{"compound": "InBiSe2", "space_group": "R3m", "method": "DFT-PBEsol", "volume [Å³/atom]": 28.2}
{"compound": "Cu4Sn", "space_group": "I4/m", "system": "(001) plane strained biaxially by +1.6%, remaining dimensions unchanged", "method": "hybrid DFT (HSE06)", "lowest optical phonon at the zone centre (negative if imaginary) [cm⁻¹]": 83.87}
{"compound": "Ti4RuAlC2", "space_group": "P-6m2", "method": "HSE12s", "calculated band gap [eV]": 0.00}
{"compound": "La2MnFeO6", "space_group": "R-3", "method": "DFT (LDA)", "density of states within about 0.2 eV of the Fermi level [states/eV per atom]": 0.328, "spin polarisation near the Fermi level [%]": -99.59, "largest spin moment on one atom [μB]": 3.575}
{"compound": "ZrVS4", "space_group": "P2/m", "method": "HSE06+D3(BJ)", "volume [Å³/atom]": 19.1}
{"compound": "Ta2NbMoP4", "space_group": "P3m1", "method": "PBEsol+DMFT", "calculated band gap [eV]": 0.00}
{"compound": "BaSrAg2P2", "space_group": "P-3m1", "method": "PET-OMAD-S (machine-learned potential)", "energy of formation [eV/atom]": -0.77}
{"compound": "Zr8CoNi3", "space_group": "P422", "method": "LAK", "density of states within about 0.4 eV of the Fermi level [states/eV per atom]": 1.056}
{"compound": "RbCO3", "space_group": "R-3c", "measured": "RbCO3 (P21/c): volume = 15.37 Å³/atom (diffraction)", "method": "hybrid DFT (HSE06)", "volume [Å³/atom]": 20.8}
{"compound": "BaMg3Te4", "space_group": "P63/mmc", "method": "SevenNet-0 (machine-learned potential)", "bulk modulus [GPa]": 42}
{"compound": "CdSnS2", "space_group": "C2/m", "system": "+2.4% (001) biaxial strain", "method": "DFT (r2SCAN)", "volume [Å³/atom]": 23.0}
{"compound": "Hf3TaS6TeSe", "space_group": "Cm", "method": "MN12-SX", "density of states within about 0.4 eV of the Fermi level [states/eV per atom]": 0.309}
{"compound": "hcp Ag", "space_group": "P63/mmc", "system": "-1% biaxial strain in the (11-20) plane", "measured": "unstrained Ag (P63/mmc): volume = 17.81 Å³/atom (diffraction)", "method": "DFT (r2SCAN)", "volume [Å³/atom]": 17.2}
{"compound": "stannite-type silver zinc tin sulfide", "method": "PET-MAD-S 1.6 (machine-learned potential)", "mean lattice thermal conductivity at 300 K [W/(m K)]": 1.155, "lattice thermal conductivity across the c axis at 300 K [W/(m K)]": 1.331, "lattice thermal conductivity along the c axis at 300 K [W/(m K)]": 0.802, "mean lattice thermal conductivity at 300 K with a single isotope of each element [W/(m K)]": 1.163}
{"compound": "Rb2KTcO4", "space_group": "I-4", "method": "r2SCAN+D3(BJ)-ATM", "lowest optical phonon at the zone centre (negative if imaginary) [cm⁻¹]": 57.12, "mean electronic relative permittivity": 3.102, "long-wavelength refractive index (mean over directions)": 1.761}
{"compound": "KSc2FeO6", "space_group": "R-3", "method": "DFT-PBEsol", "lowest optical phonon at the zone centre (negative if imaginary) [cm⁻¹]": 26.83}
{"compound": "cubic Cs2NaAlF6", "system": "+2% (001) biaxial strain", "method": "PET-OMat-S (machine-learned potential)", "remark": "without LO-TO splitting", "top optical phonon [cm-1]": 497}
{"compound": "C15 TaV2", "space_group": "Fd-3m", "method": "DFT-PBEsol", "remark": "without LO-TO splitting", "top optical phonon [cm-1]": 372}
{"compound": "CsIrS2", "space_group": "R3m", "method": "DFT (r2SCAN)", "volume [Å³/atom]": 22.5}
{"compound": "Ag2B2SeTe3", "space_group": "C2", "system": "+1.5% (001) biaxial strain", "method": "DFT-PBEsol", "energy relative to the unstrained cell [meV/atom]": 2.820, "mean in-plane stress, positive in tension [GPa]": 1.304}
{"compound": "I8BrCl3", "space_group": "P1", "method": "rVV10", "bulk modulus [GPa]": 13}
{"compound": "aluminum niobate", "space_group": "I-4m2", "system": "Imm2 before geometry optimization", "method": "r2SCAN+D3(BJ)", "lowest optical phonon at the zone centre (negative if imaginary) [cm⁻¹]": 176.6, "mean electronic relative permittivity": 4.537, "long-wavelength refractive index (mean over directions)": 2.130, "birefringence (extraordinary less ordinary index)": 0.009}
{"compound": "Be4Se3O", "space_group": "P-43m", "method": "RPA@r2SCAN", "energy of mixing from BeSe and BeO in the F-43m structure [meV/atom]": 279.4}
{"compound": "CuAuSn", "space_group": "I4/mmm", "system": "under uniaxial strain of +4.5% in the [110] direction, other dimensions fixed", "method": "DFT (r2SCAN)", "density of states within about 0.2 eV of the Fermi level [states/eV per atom]": 0.305, "energy relative to the unstrained cell [meV/atom]": 12.25, "uniaxial stress, positive in tension [GPa]": 4.436}